Calculated properties

crystal & space group & case & expt. & functional & remark & result \\
\hline
WVCN & #160 & -2% [0001] uniaxial strain & - & PBEsol & - & theoretical bandgap energy 0.00 eV \\
Sr$_{2}$MnNiO$_{5}$ (strontium manganese nickel oxide) & #46 & - & - & r2SCAN & - & theoretical E$_{g}$ sampled on the k-grid (possibly larger than the full-zone gap, set to 0 when less than 0.1 eV) 0.00 eV \\
2H-copper aluminum oxide & - & at p = 12 GPa & CuAlO2 (P63/mmc) at ambient pressure: volume = 9.99 Å³/atom (diffraction) & LDA & - & volume 9.1 Å3/atom \\
SnGe3 & P-6m2 & +2% biaxial strain in the (0001) plane, other dimensions held & - & r2SCAN & - & elastic strain energy 8.628 meV per atom; ⟨σ$_{∥}$⟩ (tension positive) 2.800 GPa \\
TiHfN$_{2}$Cl$_{2}$ & - & 2D sheet & - & PBE & doubtful & E$_{vac}$ − E$_{VBM}$ 7.04 eV \\
WGe$_{2}$SiO$_{8}$ & #71 & ε$_{biax}$ = +1.2% in the (001) plane & - & PBE & - & unit cell dimension a 6.039 Å; lattice parameter b 6.353 Å; c lattice constant 6.343 Å; density 6.622 g/cm^3; mean distance to the closest neighbouring atom 1.885 Å; min. O–1NN distance 1.822 Å \\
VZrSSe3 & P3m1 & - & - & PBE+D3(BJ) & - & density of states within about 0.2 eV of the Fermi energy 0.345 states/eV per atom; spin polarization ratio near the Fermi energy 57.22 %; largest local spin magnetic moment μ$_{spin}$ 1.132 μB \\
ScV5Si5 & C2/m & - & - & PBE & - & volume 13.8 Å3/atom \\
L12 AuPd$_{3}$ & #221 & ε$_{biax}$ = +2% in the (110) plane & - & PET-OMAD-S (machine-learned potential) & without LO-TO splitting & ω$_{max}$(Γ) 207 cm⁻¹ \\
BiSrSbO$_{6}$ & #149 & - & - & PET-OMat-S (machine-learned potential) & - & volume 15.9 Å3/atom \\
AsSbSTe2 & - & sheet, +0.8% biaxial strain in its plane & - & LDA & - & elastic strain energy 1.059 meV per atom; mean in-plane 2D stress (positive = tensile) 0.812 N/m \\
InAlS3 & Cm & -2% uniaxial strain along [010] & - & revPBE+D3(BJ) & doubtful & direction-averaged hole mass m$_{h}$ (harmonic mean) 0.596 m_0 \\
InAlGaB$_{5}$N$_{8}$ & #6 & - & - & PBEsol & - & min. N–1NN distance 1.453 Å; longest N bond length in the first coordination shell 1.905 Å \\
TiNbN$_{2}$ (titanium niobium nitride) & #12 & -0.75% [010] uniaxial strain & - & rSCAN & - & theoretical bandgap energy 0.00 eV \\
ReSSe & #186 & - & - & optB88-vdW & - & density of states within about 0.2 eV of the Fermi energy 0.919 states/eV per atom \\
BiSbS$_{3}$ & #26 & - & - & HSE06@PBE & - & theoretical bandgap energy 1.93 eV \\
SiGeC14 & Imm2 & +0.75% biaxial strain in the (100) plane & - & HSE06@PBE & - & theoretical bandgap energy 2.37 eV \\
YNiBi intermetallic & #216 & keeping the YPtBi lattice & - & PBEsol & - & mean distance to the closest neighbouring atom 2.877 Å; avg. NN distance at the Ni site (8 neighbors) 2.877 Å \\
BaCa2PAs & P4mm & - & - & PET-OMat-S+D3(BJ) (machine-learned potential) & without LO-TO splitting & ω$_{max}$(Γ) 325 cm⁻¹ \\
Ti2Pt2SiGe & P-4m2 & -1.2% uniaxial strain along [100] & - & PBEsol & without LO-TO splitting & ω$_{max}$(Γ) 337 cm⁻¹ \\
In4Ga4S3Se5 & P3m1 & - & - & RPBE+D3 & - & direction-averaged hole mass m$_{h}$ (harmonic mean) 0.279 m_0 \\
Pt$_{2}$Ni$_{2}$Ga$_{3}$Al$_{3}$ intermetallic & #6 & ε$_{biax}$ = +3% in the (001) plane & - & RPBE & - & theoretical bandgap energy 0.00 eV \\
LaAg & Pm-3m & - & volume = 26.58 Å³/atom (diffraction) & RPBE & - & volume 29.1 Å3/atom \\
NiAs-type chromium arsenide & #194 & - & - & LDA & doubtful & ⟨v$_{F}$⟩ 3.658 10⁵ m/s \\
Cu$_{5}$NiSn$_{2}$ intermetallic & #25 & uniaxial ε_[010] = +1.6%, ε$_{⊥}$ = 0 & - & PBE & - & mean distance to the closest neighbouring atom 2.640 Å; min. Sn–1NN distance 2.676 Å; longest Sn bond length in the first coordination shell 2.831 Å \\
ordered InTe$_{0.5}$Se$_{0.5}$ & #160 & - & - & PET-OMat-S+D3(BJ) (machine-learned potential) & - & formation enthalpy -0.37 eV per atom \\
WMo3N4 & P3m1 & +0.8% biaxial strain in the (0001) plane & - & PET-OMat-S (machine-learned potential) & - & volume 10.3 Å3/atom \\
BiSbSeTe2 & Imm2 & - & - & r2SCAN & - & unit cell dimension a 4.285 Å; lattice parameter b 6.291 Å; c lattice constant 23.16 Å; density 7.075 g/cm^3; mean distance to the closest neighbouring atom 2.994 Å \\
Sr2TiCoO6 & P4/mmm & +4.5% uniaxial strain along [001] & - & LDA & - & density of states within about 0.2 eV of the Fermi energy 0.523 states/eV per atom; spin polarization ratio near the Fermi energy -89.38 % \\
BaFe$_{2}$S$_{3}$ (barium iron sulfide) & #63 & shear strain of +1.5% between the [100] and [001] directions & - & PBEsol & - & mean distance to the closest neighbouring atom 2.304 Å; min. Ba–1NN distance 3.165 Å; longest Ba bond length in the first coordination shell 3.810 Å \\
wurtzite zinc sulfide & #186 & ε$_{biax}$ = -2.4% in the (0001) plane & - & PBE & - & elastic strain energy 11.85 meV per atom; ⟨σ$_{∥}$⟩ (tension positive) -3.749 GPa \\
AuAg$_{2}$In intermetallic & #225 & at p = 3 GPa & - & PBE+D3(BJ) & - & density of states within about 0.2 eV of the Fermi energy 0.271 states/eV per atom; ⟨v$_{F}$⟩ 13.19 10⁵ m/s \\